crystal	symmetry	observed	functional	V/N [Å³/atom]
rhombohedral K6Be4O(CO3)6	R-3	volume = 14.10 Å³/atom (diffraction)	r²SCAN	14.1
Ni3VSe3S	R3m	-	r²SCAN	19.5
tetragonal NaAgRhF6	P4_2nm	-	r²SCAN	14.1
cubic HfNiIrIn	F-43m	-	r²SCAN	16.3